With vdW-DF-cx, we obtain for ZnCa<sub>2</sub>N<sub>2</sub> (space group I4/mmm) a calculated E<sub>g</sub> of 0.7 eV. Measurements on ZnCa2N2 (I4/mmm) find a band gap of 1.6 eV (crystalline ZnCa2N2, powder).
Calculations on the (100) facet of GaZn<sub>3</sub>Ba (space group I4mm) (t<sub>film</sub> = 4.5 Å) with r2SCAN+D3(BJ)-ATM+SOC yield a WF of 2.9 eV.
Calculations on PtBi<sub>2</sub>NiO<sub>6</sub> (space group R3) with PBEsol+DMFT yield a largest persistent d-electron local moment in the paramagnet of 1.851 μ_B and a max. d-shell μ<sub>inst</sub> of 1.897 μ_B.
Calculations on Sc substituting for Hf in vacancy-ordered double perovskite Rb2HfCl6 (space group Fm-3m) (1 in 4) with r2SCAN+D3(BJ)-ATM yield a ΔE<sub>sub</sub> of 2.1 eV.
With WC, we obtain for the (100) facet of Ga<sub>5</sub>NPAs<sub>3</sub> (space group Imm2) (t<sub>film</sub> = 7.6 Å) a calculated E<sub>g</sub> of 0.2 eV.
With rev-vdW-DF2, we obtain for the (001) facet of Ta<sub>3</sub>GeSi<sub>5</sub> (space group C2) (t<sub>film</sub> = 19.8 Å) a DOS within ~0.2 eV of E<sub>F</sub> of 0.524 states/eV per atom.
With DFT (LDA), we obtain for Pb<sub>As</sub> (5-fold site) in ordered BaAg<sub>2</sub>Sb<sub>0.5</sub>As<sub>1.5</sub> (space group C222) (1 in every 9 substituted) a DOS within ~0.4 eV of E<sub>F</sub> of 0.344 states/eV per atom.
Calculations on a (10-10) thin film of AlCrTaC (approximately 8 Å thick, indexed in the ordered unit cell, with Ti on the outermost Al sites) with DFT (r2SCAN) yield a DOS within ~0.2 eV of E<sub>F</sub> of 0.550 states/eV per atom, a spin polarization near E<sub>F</sub> of 27.56 % and a highest spin magnetic moment among all atomic sites of 3.025 μ_B.